First-principles data

M06-HF gives C27H20OSe2 (P-1) a calculated E_g (direct) of 7.109 eV.
HSE gives Ca2CdZnO2S2 (#156) a calculated E_g (direct) of 3.147 eV.
HSE06+D3 predicts that C12H10I2ZnN2O4 (#2) has a calculated E_g (direct) of 2.580 eV.
r2SCAN+D3(BJ) predicts that C3H4I2O2 (#14) (P = 1.5 GPa) has a calculated E_g (direct) of 2.843 eV.
PBEsol0 gives Na2HgSnSSe3 (#8) a calculated E_g (direct) of 2.196 eV.
GW (G0W0@PBE) gives CsYCl2Br2 (#160) a calculated E_g (direct) of 6.477 eV.
DD-RSH-CAM predicts that β-Zn2V2O7 (C2/m) (+3.6% shear strain between [010] and [100]) has a calculated E_g (direct) of 5.560 eV.
TM predicts that Cs3MoO3H3 (#146) has a calculated E_g (direct) of 3.062 eV.
GGA-PBEsol predicts that Ba4BiI5 (Immm) (+2.25% shear strain between [010] and [001]) has a calculated E_g (direct) of 1.146 eV.
PBE0-1/3 predicts that BeCd5Te6 (#156) has a calculated E_g (direct) of 2.869 eV.
In experiments on GaCuO2 (Pna21), the band gap is 1.47 eV (powder, diffuse reflectance absorption edge). HSE predicts that delafossite GaCuO2 (R-3m) has a calculated E_g (direct) of 3.826 eV.
MS1 gives Pb3Si3N8 (#174) (-0.8% (0001) biaxial strain) a calculated E_g (direct) of 0.427 eV.
SCAN0 gives BaLuCuS2Se (#63) a calculated E_g (direct) of 3.010 eV.
GGA-PBEsol gives LiCuZnHfS4 (P222) (-2% uniaxial strain along [010]) a calculated E_g (direct) of 1.412 eV.
HSE06+D3 gives TiHf2S5Se (#8) a calculated E_g (direct) of 1.347 eV and a directionally averaged hole effective mass (harmonic mean) of 0.314 m_0.
HSE gives KTlCl4 (I41/a) (+1.5% biaxial strain in the (100) plane) a calculated E_g (direct) of 3.845 eV, an E(ε) − E(0) of 0.482 meV per atom and an average in-plane stress (tensile positive) of 0.212 GPa.